Ta2Ge in I4/mmm
functional: MS-B86bl
atomic volume: 17 Å³ per atom

Ni2PdLu3 in P4/mmm, No. 123, -1% biaxial strain in the (100) plane
functional: r²SCAN+rVV10
atomic volume: 18 Å³ per atom

PdPtCo2 in P4/mmm, No. 123, -1% uniaxial strain along [001]
functional: r2SCAN
atomic volume: 13 Å³ per atom

AgNa5As2S8 in Pm, No. 6, +1.5% uniaxial strain along [010]
functional: r2SCAN
atomic volume: 26 Å³ per atom

L12 Ni3Sn
functional: LDA
atomic volume: 12 Å³ per atom
lab value: volume = 13.03 Å³/atom (diffraction)

NiPt2Hf3Si3 in P3m1, No. 156
functional: PBEsol
atomic volume: 17 Å³ per atom

α-nitrogen (N), started as Pa-3
functional: LDA
atomic volume: 17 Å³ per atom

CSe2 in Pa-3
functional: rVV10
atomic volume: 29 Å³ per atom

GaPt2Hg2 in P4/mbm, No. 127
functional: r2SCAN
atomic volume: 19 Å³ per atom

CdAg2STe in P3m1, No. 156
functional: r2SCAN
atomic volume: 25 Å³ per atom

NiCoPt6Fe4 in P4/mmm, No. 123
functional: EAM (force field)
atomic volume: 13 Å³ per atom

rhombohedral bismuth in R-3m, No. 166
functional: r2SCAN
atomic volume: 37 Å³ per atom
lab value: volume = 35.38 Å³/atom (diffraction)

Li2MgSiS4 in I-42m, No. 121
functional: PBEsol
atomic volume: 20 Å³ per atom

AuFeY2 in P4/mmm, No. 123, +1.5% biaxial strain in the (001) plane
functional: WC
atomic volume: 21 Å³ per atom

ordered GaP0.5As0.25Sb0.25 in P3m1, No. 156, +3% biaxial strain in the (0001) plane
functional: GFN1-xTB (tight binding)
atomic volume: 25 Å³ per atom

ZnLiNaS2 in P3m1, No. 156
functional: PET-OMat-S (machine-learned potential)
atomic volume: 19 Å³ per atom